Calculated properties

Formula	Space group	System	Method	Result	experiment
ScGa₂AlO₆	R3	-	r2SCAN	E_f -2.79 eV atom⁻¹	-
CdZnSeTe	Pmm2	+2% biaxial strain in (001), no Poisson relaxation	PET-MAD-S 1.6 (machine-learned potential)	minimum optical phonon frequency ω_min at the Γ point (imaginary modes negative) 51.08 cm-1	-
zinc(II) selenide	P3m1	with the lattice vectors of ZnS	revPBE	reciprocal of the direction-averaged inverse hole effective mass 0.282 m₀	unstrained ZnSe (zincblende, F-43m): hole mass 0.6 m_e
zirconium diarsenide	Pnma	+4.5% (100) biaxial strain	PBE	lattice parameter a 6.644 Å; lattice parameter b 3.886 Å; c lattice constant 9.537 Å; ρ_calc 6.504 g/cm³; average nearest-neighbor distance 2.792 Å; shortest As–X distance (X in the first shell) 2.657 Å	ZrAs2 (Pnma): a = 6.801, b = 3.689, c = 9.027 Å (diffraction, on the paper's own axes)
ZrVS₄	P3̄m1	-	HSE06	largest local magnetic moment (spin contribution) 1.249 μB	-
CdZnCl₄	-	freestanding sheet, under an in-plane biaxial strain of +3.6%	HSE06@PBE	ionization energy 8.96 eV	-
GaAl₂Sb₂As	Cm	-	PBE+D3(BJ)	electron effective mass 0.07 m₀	-
stannic oxide	-	freestanding sheet, uniaxially strained in-plane by -1%, normal to a shortest lattice vector	HSE06	calculated Eg 4.53 eV	-
Hf₃ZrS₈	Amm2	-	PBEsol	E_f -1.38 eV atom⁻¹	-
Ta₆SnGe	Pm3̄	+1.5% biaxial strain in (001), no Poisson relaxation	PBEsol	density of states N(E) averaged over approximately EF ± 0.2 eV 1.123 states/eV per atom; E_strained − E_unstrained 9.991 meV per atom; mean in-plane stress (negative in compression) 6.313 GPa	-
Zr₂CuSe₄	Fd3̄m	-0.5% (110) biaxial strain	GFN1-xTB (tight binding)	atomic volume 23.2 Å3/atom	-
Cd2Zn3S5	R3m	-1% biaxial strain in the (11-20) plane	PBEsol	electron effective mass 0.15 m₀	-
HfZrMo₂N₄	C2	-	PET-OMat-S (machine-learned potential)	E_f -1.00 eV atom⁻¹	-
YInAlN₃	I4mm	external pressure of 10 GPa	PBEsol	relative volume variation -4.943 %	-
PtNiGeSi	Pmn21	-3% uniaxial strain along [010]	PBEsol	maximum distance from Ni to its first-shell neighbors 2.892 Å; avg. transverse strain εT 1.233 %	-
NiRuAl2	P4/mmm	-	PBEsol	atomic volume 12.5 Å3/atom	-